First-principles data

When rhombohedral BiCl6Fr (R-3, no. 148) is calculated with r2SCAN, the cell volume per atom is 32.5 A^3/atom.

We ran rev-vdW-DF2 on tetragonal AgRh2Sc3 (P4/mmm, no. 123) and found that its cell volume per atom is 17.6 A^3/atom.

When trigonal strontium zincate (P3_121, no. 152) is calculated with optB86b-vdW, the cell volume per atom is 15.3 A^3/atom. Experimentally, SrZnO2 (Pnma) has a volume of 13.90 Å³/atom (diffraction).

When tetragonal CGaSc2Zr (P4/mmm, no. 123) is calculated with PBEsol, the cell volume per atom is 17.4 A^3/atom.

When hexagonal C2GeSi (P-6m2, no. 187) (+1% [11-20] uniaxial strain) is calculated with HSE06+D3(BJ), the cell volume per atom is 14.1 A^3/atom.

We ran SCC-DFTB (tight binding) on hexagonal diamond elemental silicon ((0001) biaxial strain, ε = +1.5%) and found that its cell volume per atom is 20.9 A^3/atom. Experiment gives unstrained Si (Fd-3m) a volume of 20.02 Å³/atom (diffraction).

We ran MACE-MPA-0+D3(BJ) (machine-learned potential) on rhombohedral barium carbonate (R3m, no. 160) ((0001) biaxial strain, ε = -1%) and found that its cell volume per atom is 15.5 A^3/atom. Measurements on unstrained BaCO3 (Pnma) find a volume of 15.22 Å³/atom (diffraction).

We ran SCAN on Zn2STe (P3m1) and found that its cell volume per atom is 23.6 A^3/atom.

We ran LDA on tetragonal AuInSn (P4_2/mmc, no. 131) and found that its cell volume per atom is 23.3 A^3/atom.

When tetragonal NbRu2V3 (P4/mmm, no. 123) is calculated with SG4, the cell volume per atom is 13.8 A^3/atom.

We ran PBEsol on orthorhombic Cs2PdTe2 (Immm, no. 71) and found that its cell volume per atom is 37.1 A^3/atom.

When trigonal Mg6Pd2Zn (P-3m1, no. 164) is calculated with HSE06, the cell volume per atom is 18.0 A^3/atom.

We ran LDA on cubic CuInMgY (F-43m, no. 216) and found that its cell volume per atom is 19.6 A^3/atom.

We ran optB86b-vdW on orthorhombic CuMo2Ni (Pmm2, no. 25) and found that its cell volume per atom is 13.3 A^3/atom.

When monoclinic Cd2Ga6Hf3Zn (C2/m, no. 12) is calculated with r2SCAN, the cell volume per atom is 17.4 A^3/atom.

When hexagonal AgGaSc (P-6m2, no. 187) is calculated with MACE-MPA-0 (machine-learned potential), the cell volume per atom is 18.8 A^3/atom.

We ran HSE06 on orthorhombic BaPdSn3 (Fmm2, no. 42) and found that its cell volume per atom is 27.2 A^3/atom.

When cubic CuPt (Pm-3m, no. 221) is calculated with AM05, the cell volume per atom is 13.1 A^3/atom.

We ran vdW-DF2 on tetragonal Br5ClRb2Ru (I4mm, no. 107) and found that its cell volume per atom is 31.8 A^3/atom.

We ran HSE06 on orthorhombic AuCu4Li5 (Cmmm, no. 65) and found that its cell volume per atom is 13.8 A^3/atom.

When tetragonal Mo2RhTi3 (P4/mmm, no. 123) is calculated with r2SCAN, the cell volume per atom is 15.3 A^3/atom.

When tetragonal Cu2S4TiZn (I-42m, no. 121) is calculated with HSE06, the cell volume per atom is 19.2 A^3/atom.

We ran r2SCAN on orthorhombic AlGaGe2Sr2Zn4 (Amm2, no. 38) and found that its cell volume per atom is 20.2 A^3/atom.

When monoclinic Al2CoCuPt (Cm, no. 8) is calculated with r2SCAN, the cell volume per atom is 14.2 A^3/atom.